| formula | space group | case | method | remark | result | observed |
|---|---|---|---|---|---|---|
| AgAuSn | I4mm | (100) surface, 3.7 Å film | revPBE | - | work function φ 3.9 eV | - |
| tetragonal perovskite barium metatitanate | - | - | CHGNet 0.3.0 (machine-learned potential) | - | volume per atom 13 Å³/atom | volume 12.85 Å³/atom (diffraction) |
| ZrTa2C3 | P-3m1 | neutral C vacancy (next to 6 Ta), 24-atom cell | DFT (PBEsol) | - | electronic DOS in a window of about ±0.4 eV centered on the Fermi energy 0.300 states/eV per atom | - |
| MnFe2Co | P4mm, no. 99 | - | MACE-MPA-0 (machine-learned potential) | without LO-TO splitting | ω_max(Γ) 230 cm^-1 | - |
| zinc-blende InSb | F-43m | neutral Sb vacancy, 32-atom cell | r2SCAN meta-GGA | - | calculated widest DOS gap near the Fermi level EF 0.287 eV; calculated energy of the lowest unoccupied state relative to the highest occupied state 0.000 eV | undoped InSb (sphalerite, F-43m): band gap 0.17 eV (300 K, direct) |
| hafnium(IV) carbide | P63mc, no. 186 | (11-20) facet, 7.6 Å film | DFT (PBEsol) | - | work function φ 3.8 eV | HfC (Fm-3m): work function 3.4 eV |
| InGaAlAs3 | Imm2, no. 44 | neutral gallium-on-indium antisite, 30-atom cell, from the pure elements | MACE-MPA-0 (machine-learned potential) | - | formation energy -0.2 eV | - |
| ordered AlSb0.75P0.25 | P-43m, no. 215 | - | PBEsol0 | - | calculated E_gap 2.2 eV | - |
| Pt3TeSSe4 | Cm, no. 8 | neutral sulfur-on-selenium antisite (site 4 of 4), 27-atom cell | GFN1-xTB (tight binding) | - | electronic DOS in a window of about ±0.4 eV centered on the Fermi energy 0.187 states/eV per atom | - |
| Hf2Sn2S3Se5 | Cm, no. 8 | freestanding sheet, 2 layers | PBE+D3(BJ) | - | conduction-band effective mass 0.59 m_e | - |
| PtSn4-type IrSn4 | - | (0 0 1) facet, 6.3 Å film | rev-vdW-DF2 | doubtful: it includes the strain energy of another functional's geometry | surface energy per unit area 0.9 J m⁻² | - |
| MgCdZn2S4 | R3m, no. 160 | gallium atom occupying a zinc lattice site (site 2 of 2), 1 in 8 | optB88-vdW | doubtful | substitution energy E_sub 1.3 eV | - |
| hafnium germanate | Cmmm, no. 65 | (1 0 0) facet, 6.6 Å film | HSE06@PBE | - | calculated Eg^dir 3.127 eV | - |
| CaMoO4 | I41/a | - | DFT (PBE) | - | calculated Eg^dir 3.412 eV | band gap 3.87 eV (powder, optical band gap) |
| Mo4S4SeTe3 | Pm, no. 6 | neutral tellurium vacancy (site 3 of 3), 24-atom cell | r2SCAN+D3(BJ) | - | mean radial shift ⟨Δr⟩ of the defect's first neighbours (negative if inward) -0.067 Å; largest displacement magnitude among host-lattice atoms 0.071 Å | - |
| SnPtSeS3 | - | freestanding sheet | DFT-LDA | doubtful: it includes the strain energy of another functional's geometry | mixing energy relative to isostructural SnPtSe4 and SnPtS4 sheets -1.349 meV per atom | - |
| ordered W0.5Mo0.5N | Imm2, no. 44 | (1 0 0) facet, 5.7 Å film | DFT (PBEsol) | - | mean distance to the closest neighbouring atom 2.079 Å; separation of the film's two opposite outermost atomic planes 4.148 Å; shortest interatomic distance 2.037 Å | - |
| elemental ruthenium | - | (10-10) facet, 11.6 Å film | PW91 | - | calculated E_gap 0.0 eV | bulk Ru (hexagonal, P63/mmc): band gap 0 eV (a metal, no gap) |
| yttrium sesquioxide | - | (0001) surface slab, about 10 Å thick, with Ga for the outermost Y | HSE06@PBE | - | calculated E_gap 5.5 eV | - |
| InGaAlSb3 | Imm2, no. 44 | (1 0 0) facet, 6.7 Å film | DFT (PBE) | doubtful: it includes the strain energy of another functional's geometry | surface energy per unit area 0.4 J m⁻² | - |
| Ti2CN | Pmmn | S substituting for N, 1 in 8 | DFT (PBE) | - | electronic DOS in a window of about ±0.4 eV centered on the Fermi energy 0.319 states/eV per atom | - |
| Li2PdH4 | I4/mmm, no. 139 | - | DFT (PBE) | - | bulk modulus B0 32 GPa | - |
| MnCdV2O7 | C2, no. 5 | - | r2SCAN meta-GGA | not the ground state | vL (polycrystal) 5.585 km/s; aggregate shear-wave velocity VS 2.660 km/s; elastic Debye temperature θD 376.8 K | - |
| Si9C | R3m, no. 160 | boron atom occupying a carbon lattice site, 1 in 4 | PET-MAD-S 1.6 (machine-learned potential) | - | substitution energy E_sub -1.1 eV | - |